First-principles data

Crystal, Symmetry, System, experiment, Theory, Remark, Result
Ta3CrAl2C2, P3m1, -, -, HSE06, -, elastic stiffness c33 326.6 GPa; elastic stiffness c44 166.9 GPa; Poisson's ratio (Hill) 0.240; isotropic aggregate V_P 6.028 km/s; S-wave velocity of the polycrystalline material 3.525 km/s; Debye temperature from elastic constants 490.0 K
Mn3Fe3Pt2Ni4, P2/m, -, -, r²SCAN, -, theoretical electronic band gap 0.0 eV
TiPtCoCu, Pmmm, -, -, mBEEF, -, DOS near E_F (about ±0.2 eV) 0.264 states/eV per atom; ⟨v_F⟩ 3.545 10⁵ m/s
RhSeSO8, Cm, -, -, r2SCAN0, -, net magnetization 0.1 μB/atom
Ga3SbSe2Te4, Pm, -, -, rev-vdW-DF2, -, heat of formation -0.2 eV atom⁻¹
ordered MgTe0.375Se0.625, Cm, -, -, GW (G₀W₀@r2SCAN), -, theoretical electronic band gap 3.3 eV
CaPdS2O, Cmcm, -, -, HSE06, -, DOS near E_F (about ±0.2 eV) 0.264 states/eV per atom
CoRhNi10, I4/mmm, +0.75% shear strain between [001] and [110], -, PBEsol, -, DOS near E_F (about ±0.4 eV) 1.429 states/eV per atom; spin polarisation in the vicinity of the Fermi level -56.95 %; highest spin magnetic moment among all atomic sites 1.752 Bohr magnetons; strain energy 0.292 meV/atom; τ 1.163 GPa
Sr2ZrPdO6, Fm-3m, -, -, r²SCAN, -, unit cell dimension a 8.053 angstrom; mass per unit volume 5.964 g/cc; mean nearest-neighbor separation 2.157 angstrom
CS14, R-3m, at 1 GPa, -, rev-vdW-DF2, -, electron effective mass 0.49 m_0
Ba2Mo2CO5, P4/mmm, -, -, r²SCAN, -, heat of formation -2.1 eV atom⁻¹
MnFe2Pb3, Cmmm, -, -, r²SCAN, -, mass per unit volume 10.24 g/cc; mean nearest-neighbor separation 2.793 angstrom; unit cell dimension a 5.511 angstrom; lattice parameter b 9.733 angstrom; c-axis lattice parameter 4.764 angstrom; mean distance between the lead site and the 6 closest atoms 2.843 angstrom
RbMnBi, P4/nmm, -, "ordered moment = 4.24 μB (for Mn, at 4.2 K, by neutron diffraction, on a powder)", WC, not the ground state, DOS near E_F (about ±0.2 eV) 0.693 states/eV per atom; spin polarisation in the vicinity of the Fermi level -33.78 %; highest spin magnetic moment among all atomic sites 3.878 Bohr magnetons; orbital contribution to the magnetic moment of the most magnetic element 0.080 Bohr magnetons
Bi8Te3, R-3m, -1% biaxial strain in the (0001) plane, -, r²SCAN, -, strain energy 1.444 meV/atom; average in-plane stress (tensile positive) -0.636 GPa
PtNi7, P-6m2, -, -, EAM (force field), -, elastic stiffness c44 58.99 GPa; Poisson's ratio (Hill) 0.327; isotropic aggregate V_P 5.005 km/s; S-wave velocity of the polycrystalline material 2.536 km/s; Debye temperature from elastic constants 379.2 K
In2AlP2As, Cm, -, -, MACE-MPA-0 (machine-learned potential), -, Hill-averaged shear modulus G_H 31.01 GPa; polycrystalline Young's modulus (Hill) 81.55 GPa; Poisson's ratio (Hill) 0.315; Vickers hardness (empirical model) 4.683 GPa; isotropic aggregate V_P 5.163 km/s; S-wave velocity of the polycrystalline material 2.684 km/s
Te (tellurium), P41, -, Te (P3121): volume = 33.94 Å³/atom (diffraction), HSE06+D3(BJ), -, V/N 31 A^3/atom
SrCaIr3Rh, R-3m, R-3m order with 25% unlike pairs, -, mBEEF, doubtful: it includes the strain energy of another functional's geometry, heat of formation -0.3 eV atom⁻¹
Cd3Hg3SSe5, Cm, -, -, HSE06, -, V/N 29 A^3/atom
Sr4TiCoO8, Cmmm, at 12 GPa, -, vdW-DF-C09, -, net magnetization 0.1 μB/atom
IrRu7, Fm-3m, on the lattice of IrNi7, -, PBEsol, -, DOS near E_F (about ±0.2 eV) 0.707 states/eV per atom
MnNbGaC, P-6m2, -, -, r²SCAN, -, V/N 13 A^3/atom
Zr6RuCd2, P-62m, -, -, r²SCAN, -, elastic stiffness c33 132.8 GPa; elastic stiffness c44 35.05 GPa; Poisson's ratio (Hill) 0.349; isotropic aggregate V_P 4.382 km/s; S-wave velocity of the polycrystalline material 2.109 km/s; Debye temperature from elastic constants 253.2 K
Pu (plutonium), I4/mmm, -, "Pu (P21/m): Young's modulus = 96.5 GPa (cast); Pu (monoclinic, P21/m): shear modulus = 43.7 GPa, longitudinal speed of sound = 2250 m/s (303 K); Pu (α, P21/m): Poisson's ratio = 0.15", PBEsol, -, DOS near E_F (about ±0.4 eV) 3.028 states/eV per atom; Hill-averaged shear modulus G_H 29.09 GPa; polycrystalline Young's modulus (Hill) 74.78 GPa; highest spin magnetic moment among all atomic sites 4.326 Bohr magnetons; Poisson's ratio (Hill) 0.286; isotropic aggregate V_P 2.140 km/s
sigma-Ta2Al, P42/mnm, +3.6% biaxial strain in the (110) plane, "unstrained Ta2Al (P42/mnm): band gap = 0 eV (metallic, no gap)", r²SCAN, -, theoretical electronic band gap 0.0 eV
Ba2Co3Sb2O2, I4/mmm, -, -, PBEsol, -, mass per unit volume 7.136 g/cc; mean nearest-neighbor separation 2.339 angstrom; unit cell dimension a 3.939 angstrom; c-axis lattice parameter 21.81 angstrom; average Co-site bond length (first coordination sphere) 2.491 angstrom
TaPd3, Pmmn, on the lattice of TaNi3, -, HISS, -, DOS near E_F (about ±0.2 eV) 0.296 states/eV per atom
ordered In0.875Ga0.125P0.25As0.75, Pmm2, -, -, PET-OMat-S (machine-learned potential), -, heat of formation -0.2 eV atom⁻¹
TiCo4Cu, F-43m, -, -, PBEsol+SOC, doubtful, net magnetization 0.6 μB/atom
ordered Zn0.25Hg0.75Te, Amm2, on the lattice of CdHg3Te4, -, r²SCAN, -, mean nearest-neighbor separation 2.799 angstrom; mean distance between the zinc site and the 4 closest atoms 2.750 angstrom
Ba2Nb5O9, P4/mmm, -, volume = 13.29 Å³/atom (diffraction), PBEsol, -, V/N 13 A^3/atom
Cs3H2F, Cmmm, -, -, HSE06, -, V/N 31 A^3/atom